Calculated properties

Formula  Symmetry  Functional  Remark  Theoretical band gap [eV]  experiment
Ni₂MgAs₂  C2/m  HSE06 hybrid DFT  -  0.0  -
potassium germanium tribromide (KGeBr₃)  Pna2₁  r²SCAN+rVV10  -  2.3  -
LaBa₃S₄  P2/c  HSE06 hybrid DFT  -  0.0  -
HfCs₄S₄  I4̄2m  HSE06 hybrid DFT  -  4.0  -
RhTlRbF₆  P312  HSE06 hybrid DFT  -  0.8  -
Ga2TeS4  I4/m  HSE06 hybrid DFT  -  2.6  -
SrSO3  Pnma  HSE06 hybrid DFT  -  6.2  -
C₁₈H₈B₂N₄S₄  P1̄  r²SCAN+rVV10  -  1.1  -
PdFe₂Ta  P4/mmm  r2SCAN meta-GGA  -  0.0  -
C11H11N5O5  P-1  r²SCAN+rVV10  -  1.3  -
GdSeO₃Cl  Pnma  HSE06 hybrid DFT  -  6.0  -
Fe(C₃H₆O)₂(SCN)₂  P1̄  r²SCAN+rVV10  -  0.7  -
ScCuRaS₃  Cmcm  HSE06 hybrid DFT  -  1.8  -
triclinic zinc molybdenum oxide  -  GW (G₀W₀@r²SCAN)  -  5.9  optical gap = 3.96 eV (roughly, as the cut-off of a 2 mm thickness, at an unstated temperature, by optical transmission, on a single crystal)
ReNa₃Cl₇  Cm  r²SCAN+rVV10  -  2.1  -
YHo₂Rb₃S₆  C2/m  r²SCAN+rVV10  4f levels left out  2.6  -